{"compound": "cubic perovskite lithium barium fluoride", "experiment": "static permittivity = 11.71 (cubic)", "method": "r2SCAN+rVV10", "static permittivity": 11.9}
{"compound": "X2-yttrium orthosilicate", "space_group": "C2/c", "experiment": "static permittivity = 9.8 (least principal value, infrared generalized ellipsometry)", "method": "r2SCAN+rVV10", "static permittivity": 11.2}
{"compound": "cubic boron nitride", "experiment": "static permittivity = 7.1 (zincblende)", "method": "r2SCAN+D4", "static permittivity": 6.9}
{"compound": "double perovskite strontium yttrium tantalate", "experiment": "Sr(Y0.5Ta0.5)O3 (alloy, perovskite): static permittivity = 28 (ceramic, microwave frequency)", "method": "r2SCAN0", "static permittivity": 24.0}
{"compound": "tarapacaite (potassium chromate)", "experiment": "static permittivity = 7.3 (293 K)", "method": "r2SCANh", "static permittivity": 7.1}
{"compound": "GdFeO3", "space_group": "Pnma", "method": "B3LYP", "static permittivity": 33.7}
{"compound": "CdCl2-type nickel chloride", "method": "PBEsol+U", "remark": "on the crystal relaxed again in that", "static permittivity": 4.8}
{"compound": "perovskite potassium zinc fluoride", "experiment": "static permittivity = 8.85", "method": "HSE06+D3", "static permittivity": 8.5}
{"compound": "corundum-type Mg4Nb2O9", "experiment": "static permittivity = 11 (corundum structure, microwave range)", "method": "DFT-r2SCAN", "static permittivity": 13.2}
{"compound": "Ag6Mo10O33", "space_group": "P-1", "experiment": "static permittivity = 14 (ceramic, microwave frequency, sintered at 500 °C)", "method": "DFT-HSE06", "remark": "it relaxed far from the starting structure", "static permittivity": 16.1}
{"compound": "barium pentatitanate (BaTi5O11)", "space_group": "P2_1/c", "experiment": "static permittivity = 41 (ceramic, at 10 GHz, hot pressed)", "method": "PBE0", "static permittivity": 49.7}
{"compound": "CaGa2O4", "space_group": "Pna21", "experiment": "CaGa2O4 (phase not stated): static permittivity = 10.6 (ceramic, at microwave frequency, sintered at 1275 C)", "method": "r2SCAN0", "static permittivity": 10.7}
{"compound": "Y3Fe5O12", "space_group": "Ia-3d", "experiment": "static permittivity = 16 (garnet, microwave substrate)", "method": "r2SCAN+D4, with HSE06's ε∞", "static permittivity": 17.1}
{"compound": "rutile tin dioxide", "experiment": "static permittivity = 9 (ceramic)", "method": "revPBE+D3", "static permittivity": 12.7}
{"compound": "scheelite-type europium(II) tungstate", "experiment": "static permittivity = 7.3 (scheelite type, at 450 kHz)", "method": "HSEsol", "static permittivity": 9.5}
{"compound": "potassium chloride (KCl)", "experiment": "static permittivity = 4.8 (293 K, 1 MHz to 10 GHz)", "method": "PBE0", "static permittivity": 5.2}
{"compound": "wurtzite zinc sulfide", "experiment": "ZnS (zincblende, F-43m): static permittivity = 8.1", "method": "r2SCAN0", "static permittivity": 7.9}
{"compound": "BaEr2ZnO5", "space_group": "Pnma", "experiment": "static permittivity = 16.3 (ceramic, at 9.9 GHz)", "method": "HSEsol", "static permittivity": 17.7}
{"compound": "RTA (rubidium titanyl arsenate)", "method": "PBE0", "static permittivity": 15.4}
{"compound": "chalcopyrite cadmium silicon arsenide", "method": "DFT-HSE06", "static permittivity": 12.9}
{"compound": "zinc selenide (ZnSe)", "experiment": "static permittivity = 9.1 (cubic, 300 K)", "method": "r2SCAN+D3", "static permittivity": 9.3}
{"compound": "HoFeO3", "space_group": "Pnma", "method": "revPBE+D3", "static permittivity": 46.2}
{"compound": "Sr2Nb2O7", "space_group": "Cmc21", "experiment": "static permittivity = 42 (at 100 kHz)", "method": "DFT-PBE", "static permittivity": 78.7}
{"compound": "Mg3(BO3)2", "space_group": "Pnnm", "experiment": "static permittivity = 7.2 (powder, microwave dielectric measurement)", "method": "r2SCAN+D4", "static permittivity": 7.0}
{"compound": "eulytine (bismuth orthosilicate)", "experiment": "static permittivity = 13.7 (eulytite, single crystal, 298 K)", "method": "PBE0", "static permittivity": 14.5}
{"compound": "orthorhombic germanium monosulfide", "space_group": "Pnma", "experiment": "static permittivity = 25.1 (along c)", "method": "DFT (LDA)", "static permittivity": 33.5}
{"compound": "NaCl-type strontium selenide", "experiment": "static permittivity = 8.5", "method": "revPBE", "static permittivity": 12.5}
{"compound": "montebrasite (LiAl(PO4)(OH))", "method": "r2SCAN0", "static permittivity": 6.6}
{"compound": "potassium perchlorate (KClO4)", "space_group": "Pnma", "experiment": "static permittivity = 5.9 (295 K, dielectric measurement at 2 MHz)", "method": "r2SCAN+D4", "static permittivity": 5.5}
{"compound": "tremolite (Ca2Mg5Si8O22(OH)2)", "experiment": "static permittivity = 7.6 (tremolite)", "method": "DFT-HSE06", "static permittivity": 6.6}
{"compound": "spinel cadmium chromium selenide", "space_group": "Fd-3m", "experiment": "static permittivity = 10.28 (spinel, 300 K)", "method": "PBEsol+U", "remark": "on the crystal relaxed again in that, with a U of 2.8 eV on Cr", "static permittivity": 13.8}
{"compound": "double perovskite Ca2AlTaO6", "experiment": "Ca(Al0.5Ta0.5)O3 (alloy, perovskite, P21/c): static permittivity = 20 (ceramic, microwave frequency)", "method": "PBE0", "static permittivity": 21.7}